When In3CuS3Te2 (space group P-62m) is calculated with PBEsol, the lowest optical phonon frequency at Γ (imaginary shown as negative) is -84.24 cm^-1. We ran MACE-MPA-0+D3(BJ) (machine-learned potential) on MgZnCl4 (space group C2/m, no. 12) (under biaxial strain of -1.6% in the (100) plane) and found that its lowest optical phonon frequency at Γ (imaginary shown as negative) is 92.30 cm^-1. When GaB2N2P (space group P3m1, no. 156) is calculated with PBEsol, the E_f is -0.4 eV atom⁻¹. We ran MACE-MPA-0 (machine-learned potential) on HfZrC2 (space group R-3m) (+5.4% shear strain between [0001] and [1-100]) and found that its energy relative to the unstrained structure is 22.61 meV/atom and its stress in shear is 10.22 GPa. We ran PBEsol on hcp Al and found that its elastic Debye temperature θD is 380.6 K. In the lab, Al (fcc, Fm-3m) shows a Debye temperature of 390 K (298 K). We ran PBE0@PBE on Cs2O (space group R-3m, no. 166) (shear strain of +1.5% between the [0001] and [1-100] directions) and found that its calculated minimum direct energy gap is 3.040 eV. In the lab, unstrained Cs2O (R-3m) shows a smallest direct gap of 2.2 eV (powder, 4.2 K, optical absorption). We ran LDA on NbTiO4 (space group I-4m2, no. 119) and found that its calculated band gap Eg is 0.0 eV. We ran PBEsol on α-K2CO3 and found that its cell volume per atom is 16 Å³/atom. When K2CO3 (P21/c) is measured, the volume is 15.66 Å³/atom (diffraction). We ran MACE-MPA-0 (machine-learned potential) on FeNiB2 (space group Amm2, no. 38) and found that its cell volume per atom is 8 Å³/atom. We ran PBE+U on Ca2HfCrO6 (space group Pm, no. 6) and found that its cell volume per atom is 13 Å³/atom. When Hf4ZrSe10 (space group P-3m1, no. 164) (under biaxial strain of +1.2% in the (0001) plane) is calculated with PBE+D3(BJ), the out-of-plane strain normal to (0001) is -0.477 %. We ran PBEsol on HfZrO4 (space group P2_1/m, no. 11) and found that its calculated minimum direct energy gap is 4.281 eV. We ran GLLB-SC on MgCdSe2 (space group R3m, no. 160) (lattice fixed to that of MgCdS2) and found that its calculated minimum direct energy gap is 2.957 eV. We ran GFN1-xTB (tight binding) on TaSi4C3Ge2 (space group R3m, no. 160) and found that its density of states N(E) averaged over approximately EF ± 0.2 eV is 0.449 states/eV per atom. We ran SevenNet-l3i5 (machine-learned potential) on CdHgSTe (space group P3m1, no. 156) (-1.5% (0001) biaxial strain, out-of-plane dimension fixed) and found that its lowest optical phonon frequency at Γ (imaginary shown as negative) is 23.89 cm^-1. When wurtzite GaN (space group P6_3mc, no. 186) (-1.5% axial strain along [0001] at fixed cross-section) is calculated with r2SCAN, the energy relative to the unstrained structure is 3.189 meV/atom and the applied uniaxial stress (σ > 0 for tension) is -5.744 GPa. When SnSiO4 (space group Pc, no. 7) (under biaxial strain of -2% in the (001) plane) is calculated with PBEsol (remark: doubtful), the hole effective mass mh* harmonically averaged over directions is 8.117 mₑ. We ran BLYP on β-Ge3N4 (space group P6_3/m, no. 176) (under biaxial strain of +1% in the (0001) plane) and found that its me* is 0.21 mₑ. We ran LDA on 2H-WSe2 (space group P63/mmc) (at 6 GPa) (remark: without LO-TO splitting) and found that its highest optical phonon frequency at Γ is 318 cm^-1. In the lab, WSe2 (P63/mmc) at ambient pressure shows a highest zone-centre phonon of 310 cm⁻¹ (resonant Raman scattering). We ran r2SCAN on InAl3Sb4 (space group R3m) and found that its calculated band gap Eg is 1.2 eV. When ZnGeSi2O7 (space group C2, no. 5) is calculated with PBEsol, the cell volume per atom is 10 Å³/atom. When Ta2O5 (space group Pmmn, no. 59) (under biaxial strain of -1% in the (001) plane) is calculated with PBE, the maximum first-shell bond length around oxygen is 2.200 Å and the out-of-plane strain normal to (001) is 0.627 %. We ran PBEsol on a two-dimensional (2D) nanosheet of Bi2In2SeTe5 (remark: doubtful) and found that its ionisation energy is 5.2 eV. When ZnHfO3 (space group R3c, no. 161) is calculated with SevenNet-l3i5 (machine-learned potential), the C44 is 70.02 GPa, the Poisson's ratio (Voigt–Reuss–Hill average) is 0.288, the aggregate compressional wave velocity VP is 5.460 km/s, the vt (polycrystal) is 2.981 km/s and the elastic Debye temperature θD is 433.7 K. We ran PBE on calcite-type ZnCO3 (P = 10 GPa) and found that its cell volume per atom is 9 Å³/atom. As measured, ZnCO3 (R-3c) at ambient pressure has a volume of 9.39 Å³/atom (diffraction). We ran LDA on BaSrHf2O6 (space group P4/mmm, no. 123) (P = 12 GPa) and found that its a-axis lattice constant is 4.022 Å, its unit-cell parameter c is 8.042 Å, its crystallographic density Dx is 8.655 g cm⁻³ and its average nearest-neighbor distance ⟨dNN⟩ is 2.169 Å. When Sn3Ge5 (space group Cm, no. 8) is calculated with RPBE, the cell volume per atom is 30 Å³/atom. When Li3FeN2 (space group Ibam, no. 72) (ε_[010] = +0.5%, uniaxial) is calculated with PBEsol, the maximum first-shell bond length around nitrogen is 2.144 Å and the average Poisson strain is -0.035 %. When ScGaAl2As4 (space group P4/mmm) is calculated with SevenNet-0 (machine-learned potential), the cell volume per atom is 20 Å³/atom. When SnMgGe2N4 (space group Cm, no. 8) (under biaxial strain of -1.2% in the (001) plane) is calculated with PBEsol, the cell volume per atom is 13 Å³/atom. When Pb2SeTe (space group Pmc21) (+3% biaxial strain in the (100) plane) is calculated with PBEsol, the maximum first-shell bond length around tellurium is 3.420 Å and the out-of-plane strain normal to (100) is -1.945 %. When beta-Sn-type InSb is calculated with WC, the density of states N(E) averaged over approximately EF ± 0.2 eV is 0.415 states/eV per atom and the average Fermi velocity is 11.76 10⁵ m/s.